formula; space group; system; lab value; functional; result
ordered SnSe₀.₇₅S₁.₂₅; R3m; -; SnSe0.75S1.25 (alloy, P-3m1): optical gap 1.71 eV (300 K, piezoreflectance); DFT-HSE06; theoretical E_gap 1.34 eV
Ta6C5; C2/m; (131) surface; -; the study of adsorption in BEEF-vdW (on RPBE's structures); standard deviation of the oxygen adsorption energy over the BEEF-vdW ensemble 0.42 eV
GaInLi₂Te₂Se₂; C2; -; -; r2SCAN+rVV10; volume per atom 27.5 Å3/atom
MgAl6Si4C9; C2/c; -; -; HSEsol; theoretical E_gap 2.04 eV
InMgAsTe; Pca2₁; -; -; r2SCAN+rVV10; net spin moment 0.00 Bohr magnetons per atom
Al₃Ni₂Sr; Cmcm; (110) surface plane, no spin; -; DFT-r2SCAN; work function Φ 3.07 eV
Rh₇Ca₄As₆; Im-3m; -; -; DFT-r2SCAN; net spin moment 0.00 Bohr magnetons per atom
Nb₃Zr₁₃N₁₆; P-6m2; -; -; DFT-r2SCAN; net spin moment 0.00 Bohr magnetons per atom
Al₄CdAs₄Te; I-4; -; -; r2SCAN+rVV10; net spin moment 0.00 Bohr magnetons per atom
Cu16AlB15OSe31; P1; -; -; r2SCANh; "crystallographic density D_x 5.61 g/cm³; ΔE vs. competing phases 31 meV per atom"
La₂BaO₄; Pnma; (100) surface plane; -; DFT-r2SCAN; surface energy γ 0.79 J m-2
BiK₃Cl₆; P2₁/c; -; -; HSEsol; "theoretical lowest direct bandgap 5.16 eV; theoretical E_g (with SOC) 3.94 eV; crystallographic density D_x 2.87 g/cm³; ΔE vs. competing phases 2 meV per atom"